DFT-PBEsol predicts that beta-mercury(II) sulfide (F-43m) (at 3 GPa) has a volume per atom of 24.4 Å3/atom. As measured, HgS (F-43m) at ambient pressure has a volume of 25.05 Å³/atom (diffraction).